α-lithium iridate by DFT (LDA) => formation energy from the elements -1.66 eV/atom
Ag8GeS6 (Pna2_1) by AM05 (remark: it relaxed far from the starting structure) => unit cell dimension a 14.932 Å, lattice parameter b 7.464 Å, cell length c 10.480 Å; vs measured: a = 15.147, b = 7.47, c = 10.585 Å (298 K, powder XRD, on the paper's own axes)
CsTmZnTe3 (Cmcm) by vdW-DF2 => average volume per atom 39.1 Å^3/atom; vs measured: volume 34.86 Å³/atom (153 K, diffraction)
Ga4Pb4GeS12 (P-42_1c), based on the r2SCAN crystal structure by DD-r2SCANH with spin-orbit coupling => calculated smallest direct gap 3.24 eV; vs measured: band gap 2.28 eV (optical absorption edge)
hexagonal ReB2 (P63/mmc) by revPBE+D3 => c33 1080 GPa, c44 286 GPa, c66 256 GPa; vs measured: C33 1023 GPa (hexagonal ReB2 type, 295 K, resonant ultrasound spectroscopy), C44 269 GPa (hexagonal ReB2 type, 295 K, resonant ultrasound spectroscopy), C66 241 GPa (hexagonal ReB2 type, 295 K, resonant ultrasound spectroscopy)
bismuth oxyiodate (Pca2_1) by vdW-DF-cx => formation energy from the elements -0.85 eV/atom
Rb2Zn3Se4O12 (P2_1/c) by revPBE+D3 => unit cell dimension a 14.228 Å, lattice parameter b 7.184 Å, cell length c 14.584 Å, beta 93.72 degrees
GaGd4SbS9 (Aea2) by B3LYP (remark: in its own antiferromagnetic order) => magnetization M 0.00 μB/atom